Computed values

DFT (PBE) run on AgY2Li2 in P4/nmm finished: atomic volume = 23.8 Å³/atom
r2SCAN meta-GGA run on barium bismuthate in Pm-3m finished: atomic volume = 16.7 Å³/atom; vs observed: BaBiO3 (C2/m): volume 16.42 Å³/atom (diffraction)
HSEsol run on RbK2Ag3P2 in R-3m finished: atomic volume = 26.4 Å³/atom
r2SCAN meta-GGA run on Zn4RbAs3 in R-3m finished: atomic volume = 22.6 Å³/atom; vs observed: Zn4RbAs3 (P4/mmm): volume 22.52 Å³/atom (200 K, diffraction)
DFT-LDA run on Pd5SrSi3 in Cmcm finished: atomic volume = 16.6 Å³/atom
r2SCAN meta-GGA run on TcTiCa2O6 in P21/c finished: atomic volume = 11.4 Å³/atom
r²SCAN+U run on Mn3Li2O6 in C2/m finished: atomic volume = 9.4 Å³/atom
r²SCAN+rVV10 run on ZrPbTl2S4 in C2/c finished: atomic volume = 25.4 Å³/atom; vs observed: volume 25.31 Å³/atom (296 K, diffraction)
r²SCAN+rVV10 run on Cs2SiSe4 in C2/m finished: atomic volume = 34.9 Å³/atom; vs observed: volume 35.12 Å³/atom (298 K, diffraction)
DFT (PBE) run on praseodymium diphosphide in P21/c finished: atomic volume = 22.1 Å³/atom
r2SCAN meta-GGA run on IrMo3Zr2 in P63/mmc finished: atomic volume = 17.7 Å³/atom
r²SCAN+rVV10 run on AuSrCl in Pnma finished: atomic volume = 26.5 Å³/atom
r2SCAN meta-GGA run on CaAg3Ga2 in Imma finished: atomic volume = 19.8 Å³/atom
r²SCAN0 run on lithium trifluoroberyllate in Pbca finished: atomic volume = 9.1 Å³/atom
DFT (PBEsol) run on ZnPtC2N2 in Cmcm finished: atomic volume = 15.8 Å³/atom
r²SCAN+rVV10 run on chromium tetrafluoride in C2/c finished: atomic volume = 12.2 Å³/atom